Simulation summary

- Rb [Im-3m]: GGA-PBEsol average DOS within approximately ±0.4 eV of the Fermi level 0.905 states/eV per atom
- Hf2ZrTiN4Br4 [Fmm2]: PBE+D3(BJ) ⟨ε_∞⟩ 6.282, zero-frequency electronic refractive index (directional average) 2.506
- zinc-blende CdTe [F-43m]: GGA-PBEsol atomic volume 34 Å³ per atom [experiment: volume 34.01 Å³/atom (diffraction)]
- NiZnSn₈(100) surface [C222, no. 21], 12.9 Å film: r2SCAN+rVV10 (remark: doubtful: it includes the strain energy of another functional's geometry) surface formation energy 0.7 J m⁻²
- Ba2LaSbO6 [R-3]: r2SCAN+D4 theoretical width of the largest electronic gap close to E_F 4.959 eV, theoretical energy gap between occupied and unoccupied states 4.959 eV
- GaAl3N3P [P3m1], (11-20) surface, 4.9 Å film: GGA-PBEsol CBM depth below vacuum 3.8 eV
- SnSi2CGe2 [Imm2], (010) surface, 3.9 Å film: GGA-PBE work function φ 4.4 eV
- AlCl₃ [C2/m, no. 12], 2D form, 1 layer: LDA CBM depth below vacuum 2.7 eV
- SbAs3 [R3m]: PET-OMat-S (machine-learned potential) (remark: doubtful: the cell and its end members may not have kept one structure) ΔE_mix vs. R-3m Sb and R-3m As 9.423 meV per atom
- Ga₂AlP₃ [P3m1, no. 156], Si_Ga (site 1 of 2), 1 in 8: GGA-PBEsol theoretical width of the largest electronic gap close to E_F 1.186 eV, theoretical energy gap between occupied and unoccupied states 0.000 eV
- Fe₂SbAsS₂(010) surface [P-1, no. 2], 5.4 Å film: GGA-PBEsol (remark: doubtful) surface formation energy 1.0 J m⁻²
- HfSSe [Cm, no. 8], 2D form, 1 layer: PBE+D3(BJ) E_form -1.4 eV atom⁻¹
- Ti₂CoNiSi₂ [P2₁/m, no. 11]: GGA-PBE average DOS within approximately ±0.4 eV of the Fermi level 0.725 states/eV per atom
- HfZr₂TiSO₇ [C2, no. 5]: MACE-MPA-0+D3(BJ) (machine-learned potential) highest Γ-point phonon frequency of the simulation cell 738.1 cm-1
- SrCa₂F₆ [I4/mmm, no. 139]: PET-MAD-S 1.6 (machine-learned potential) lowest zone-center optical phonon frequency (negative if imaginary) 105.3 cm-1
- SnGe₂N₄ [P2₁/m, no. 11]: GGA-PBEsol (remark: doubtful) ⟨ε_∞⟩ 5.731
- MgSnSb2 [R3m]: r²SCAN average DOS within approximately ±0.4 eV of the Fermi level 0.161 states/eV per atom
- Li₃Ag(0001) surface [P6₃/mmc, no. 194], 11.6 Å film: GGA-PBEsol work function φ 3.5 eV
- orthorhombic ZnSiN2 [Pna21]: GLLB-SC theoretical band gap E_g 5.3 eV
- MgCd₂Te₃ [P3m1, no. 156]: GGA-PBE atomic volume 36 Å³ per atom
- VF₂(001) surface [P4₂/mnm, no. 136], 6.6 Å film: CHGNet 0.3.0 (machine-learned potential) surface formation energy 0.8 J m⁻²
- VAlO3 [R-3], (0001) surface, 4.5 Å film: r²SCAN work function φ 3.5 eV
- AuAgIn(11-20) surface [R3m, no. 160], 6.2 Å film: GGA-PBEsol surface formation energy 0.7 J m⁻²
- ordered AlP₀.₆As₀.₄(11-20) surface [R3m, no. 160], 3.9 Å film: HSEsol IP 6.4 eV